{"formula": "Ni₅Pd₃Si₂Ge₆", "sg": "#6", "xc": "GGA-PBEsol", "DOS near EF (about ±0.4 eV) [states/eV per atom]": 0.323, "ΔH_mix relative to Pd₄SiGe₃ (P21/m) and Ni₄SiGe₃ (P21/m) [meV/atom]": 26.95}
{"formula": "corundum-type In₂O₃", "sg": "#167", "case": "neutral In vacancy, 30-atom cell", "xc": "GGA-PBE", "average outward breathing displacement of the defect's nearest neighbours [Å]": 0.219, "largest displacement magnitude among host-lattice atoms [Å]": 0.256}
{"formula": "Co₂Al₅", "sg": "#12", "case": "(001) face, 11.9 Å film", "xc": "GGA-PBE", "remark": "doubtful: it includes the strain energy of another functional's geometry", "surface energy σ [J/m^2]": 1.10}
{"formula": "CsGaS₂-mC16", "measured": "volume 30.83 Å³/atom (diffraction)", "xc": "r²SCAN", "atomic volume [Å³/atom]": 31.5}
{"formula": "cubic Na₃Bi", "case": "neutral Bi vacancy, 32-atom cell", "xc": "GGA-PBEsol", "net spin magnetization integrated over the cell [μB]": 1, "max. atomic spin moment ms [μB]": 0.025}
{"formula": "TiWAl₆", "sg": "#12", "case": "neutral W-on-Al antisite (next to 8 Al, 1 Ti and 3 W), 24-atom cell", "xc": "SCAN", "DOS near EF (about ±0.4 eV) [states/eV per atom]": 0.459}
{"formula": "IrO₂", "sg": "#136", "case": "(001) face, 4.7 Å film", "xc": "GGA-PBE", "DOS near EF (about ±0.2 eV) [states/eV per atom]": 1.036}
{"formula": "Sn₂ZrTiO₆", "sg": "#107", "xc": "GGA-PBEsol", "atomic volume [Å³/atom]": 13.4}
{"formula": "Bi2InSbS2Te4", "sg": "Pm", "case": "sheet, 2 layers", "xc": "SevenNet-0+D3(BJ) (machine-learned potential)", "energy of cleavage [J/m^2]": 0.41}
{"formula": "In2SeS", "sg": "P3m1", "case": "sheet, 2 layers", "xc": "HSE06@PBE", "calculated band gap [eV]": 1.86}
{"formula": "Te-I", "measured": "volume 33.94 Å³/atom (diffraction)", "xc": "GGA-PBE", "atomic volume [Å³/atom]": 35.0}
{"formula": "Sc₄HfZrO₁₀", "sg": "#38", "xc": "GGA-PBE", "electron band mass [mₑ]": 2.28}